DFT results

Cr3TaSe8 (No. 194) was studied in DFT-r2SCAN, where its formation energy equals -0.66 eV per atom.
Within DFT-r2SCAN, VFeAl (No. 74) is found to have a formation energy of -0.13 eV per atom.
Within r²SCAN+rVV10, La2VTe4 (No. 74) is found to have a formation energy of -1.35 eV per atom.
Within r²SCAN+U, CaCr2O4 (No. 12) is found to have a formation energy of -2.69 eV per atom. As measured, CaCr2O4 (Pnma) has a formation enthalpy of -1830 kJ/mol (298 K, thermochemical tables).
ZrTi2O6 (Pnma) was studied in r²SCAN+U, where its formation energy equals -3.48 eV per atom.
LiMnF3 (No. 161) was studied in r²SCAN+U, where its formation energy equals -3.03 eV per atom.
Na2BaO2 (No. 122) was studied in DFT-r2SCAN, where its formation energy equals -1.73 eV per atom.
Nb5Ru4B (No. 11) was studied in DFT-r2SCAN, where its formation energy equals -0.38 eV per atom.